MgGeN2 (P3m1), (11-20) surface, 9.6 Å film
functional: HSE06@PBE
valence band maximum below the vacuum level: 5.72 eV

β-NaS (No. 194), (11-20) facet, d_slab = 6.7 Å
functional: GGA-PBEsol
surface energy per unit area: 0.43 J m-2

HfPdSi (Pnma), neutral Pd vacancy, 24-atom cell
functional: HSEsol
calculated highest occupied to lowest unoccupied eigenvalue gap: 0.000 eV

AlYGe (No. 63)
functional: GGA-PBE
remark: doubtful: it includes the strain energy of another functional's geometry
E_form: -0.65 eV atom⁻¹

Sc2GaAl3N6 (C2/m), (100) surface, 13.6 Å film
functional: r²SCAN
remark: doubtful: it includes the strain energy of another functional's geometry
surface energy per unit area: 2.62 J m-2

GaScN2 (No. 156), (11-20) facet, d_slab = 8.5 Å
functional: HSE
calculated Eg^dir: 2.815 eV

L12 Ga3Lu, neutral Ga vacancy defect, 32 atoms per supercell
functional: GGA-PBEsol
remark: doubtful
D(E) averaged from about 0.4 eV below to about 0.4 eV above EF: 0.360 states/eV per atom

Sn2S3Te (P3m1), neutral Te-on-Sn antisite (next to 6 S), 24-atom cell, from the pure elements
functional: LAK
remark: doubtful: it includes the strain energy of another functional's geometry
formation energy E_f: 2.04 eV

BaSe2 (No. 15)
functional: PET-MAD-S 1.6 (machine-learned potential)
atomic volume: 33.7 Å³ per atom
experiment: volume 33.10 Å³/atom (diffraction)

RuTiO4 (No. 65), (100) facet, d_slab = 12.9 Å
functional: GGA-PBEsol
average nearest-neighbor distance: 1.897 Å
vertical distance between the film's topmost and bottommost nuclei: 12.28 Å
smallest interatomic separation: 1.835 Å

GeSiO4 (No. 5)
functional: rigid-ion Morse (force field)
atomic volume: 16.3 Å³ per atom

Ru6YLaB4 (No. 191)
functional: r²SCAN
D(E) averaged from about 0.4 eV below to about 0.4 eV above EF: 0.669 states/eV per atom
energy relative to the composition-weighted average of LaRu3B2 and YRu3B2 in their P6/mmm forms: 10.70 meV per atom